Formula & Symmetry & System & Functional & Remark & Result & experimental value \\
\hline
Ni12In3Sn & P4/mmm & - & LDA & - & density of states within about 0.4 eV of the Fermi level 1.210 states/eV per atom; spin polarisation near the Fermi level -18.89 %; largest spin moment on one atom 0.219 μB & - \\
Zr3VCN3 & P4/mmm & in the Zr3HfCN3 lattice & HSE06 & - & net moment 0.33 μB per atom & - \\
Ti4RuAu & P4/mmm & - & PBEsol & - & density of states within about 0.2 eV of the Fermi level 0.603 states/eV per atom & - \\
Pt3AgAu & Cm & R3m ordering & LDA & - & density of states within about 0.4 eV of the Fermi level 0.909 states/eV per atom & - \\
Ti4AlPbC2 & P-6m2 & - & PET-OMat-S (machine-learned potential) & without LO-TO splitting & top optical phonon 625 cm⁻¹ & - \\
K2AgCoCl6 & P-3m1 & - & r2SCAN & - & lowest optical phonon at the zone centre (negative if imaginary) 26.94 cm⁻¹ & - \\
TiAl5TaFe2 & Cm & - & PET-OMat-S (machine-learned potential) & - & bulk modulus 111 GPa & - \\
Ba2CoCuN & P4/mmm & - & BEEF-vdW & - & bulk modulus 54 GPa & - \\
ReNi5Al & P4/mmm & in the MnNi5Al lattice & PBEsol & - & mean distance to the nearest neighbour 2.408 Å; mean distance from the Re site to its 12 nearest neighbours 2.472 Å & - \\
Nb5Te4 & I4/m & -0.5% biaxial strain in the (001) plane & PET-OMAD-S (machine-learned potential) & - & volume 21.2 Å³ per atom & unstrained Nb5Te4 (I4/m): volume = 21.63 Å³/atom (diffraction) \\
CoNi3Fe2 & P3m1 & - & N12 & - & density of states within about 0.2 eV of the Fermi level 1.177 states/eV per atom; spin polarisation near the Fermi level -53.61 %; largest spin moment on one atom 2.360 μB & - \\
Ba2SiS4 & Ama2 & on the lattice of Sr2SiS4 & TM & - & calculated band gap 2.97 eV & - \\
ZrS & P4/nmm & +1.5% (110) biaxial strain & r2SCAN & - & density of states within about 0.2 eV of the Fermi level 0.667 states/eV per atom; mean Fermi velocity 4.592 10⁵ m/s; energy relative to the unstrained cell 6.710 meV/atom; mean in-plane stress, positive in tension 3.814 GPa & - \\
Re3PtS4Te4 & R3m & - & r2SCAN & - & energy of formation -0.37 eV per atom & - \\
UNCl & P4/nmm & uniaxial [001] strain of +2% & HSE06 & - & largest spin moment on one atom 1.573 μB & - \\
NbVBr6 & P-31m & - & LDA & - & net moment 0.18 μB per atom & - \\
NaAuO2 & Cmcm & - & HSE06@PBE & - & calculated band gap 2.79 eV & - \\
CSe2 & Pa-3 & - & rev-vdW-DF2 & - & bulk modulus 54 GPa & - \\
Ba2UCuS6 & Fm-3m & - & PBEsol & - & bulk modulus 69 GPa & - \\
ordered HgS0.25Se0.5Te0.25 & P2/m & in the Pb4SSe2Te lattice & PBEsol & - & calculated band gap 0.00 eV & - \\
Zr3Se2 & I4/mmm & - & GFN1-xTB (tight binding) & doubtful: it relaxed to a cell whose proportions differ from the given one's by over 8% & bulk modulus 42 GPa & - \\
Na3ScF6 & Fm-3m & - & HSE06 & - & density 2.592 g/cm³; mean distance to the nearest neighbour 2.209 Å; lattice constant a 8.359 Å; mean distance from the Na site to its first shell of neighbours 2.801 Å & Na3ScF6 (β, P21/c): density = 2.87 g/cm³ (X-ray density, X-ray diffraction) \\
Al2TiO5 & Pnnm & +3% (010) biaxial strain & PBEsol & - & mean electron mass 2.17 electron masses & - \\
ScMnBr5 & C2/c & - & HSE06 & doubtful & mean electron mass 2.29 electron masses & - \\
Ta5W2 & R-3m & - & HSE06 & - & volume 17.4 Å³ per atom & - \\
TiSeO & P31 & - & TASK & doubtful & hole mass (harmonic mean over directions) 2.164 m_e & - \\
BiPb2TaO6 & I4/m & - & WC & - & calculated band gap 1.27 eV & - \\
Li2MgCl2Br2 & Cmmm & - & HSE06 & - & volume 21.6 Å³ per atom & - \\
Cs2UO4 & Cmmm & uniaxial [100] strain of +2% & SG4 & - & volume 26.6 Å³ per atom & - \\
MnCo2Ni & I-4m2 & - & PET-OMat-S (machine-learned potential) & without LO-TO splitting & top optical phonon 282 cm⁻¹ & - \\
C4H8N10O8 & P-1 & at 3 GPa & SOGGA & doubtful & mean electron mass 4.24 electron masses & - \\
Hf2N & I41/amd & - & SevenNet-l3i5 (machine-learned potential) & - & volume 15.4 Å³ per atom & - \\